Computed values

Be1 Cd4 Se1 Te4 [R3m, #160]
functional: DFT (PBEsol)
V/N: 30 Å³ per atom

Ag4 Al1 [I4/m, #87]
functional: HSE06 hybrid DFT
V/N: 17 Å³ per atom

RbLaF4 [P4/mmm]
functional: AM05
V/N: 18 Å³ per atom
experiment: RbLaF4 (Pnma): volume = 16.84 Å³/atom (295 K, diffraction)

CaSeO4 [I-4]
functional: rSCAN
V/N: 26 Å³ per atom

HfBC [P63/mmc]
functional: DFT (PBEsol)
V/N: 9 Å³ per atom

As1 N3 Sc4 [Pm-3m, #221]
functional: PET-OMAD-S (machine-learned potential)
V/N: 14 Å³ per atom

Au2 Ca1 Si1 [R-3m, #166]
functional: DFT (PBEsol)
V/N: 21 Å³ per atom

Al1 Mg2 Zr2 [I4/mmm, #139]
functional: r2SCAN+rVV10+SOC
V/N: 21 Å³ per atom

Er1 F1 Se1 [P4/nmm, #129]
functional: DFT (PBEsol)
V/N: 17 Å³ per atom
experiment: Er1 F1 Se1 (Pnma): volume = 21.06 Å³/atom (diffraction)

Ag1 Na1 Si1 Te4 Zn1 [I-4, #82]
functional: HSE06 hybrid DFT
V/N: 32 Å³ per atom

Cd3 O4 Sr1 [Pm-3m, #221]
functional: optB86b-vdW
V/N: 14 Å³ per atom

Pd3 Ru1 [Pm-3m, #221]
functional: BEEF-vdW
V/N: 15 Å³ per atom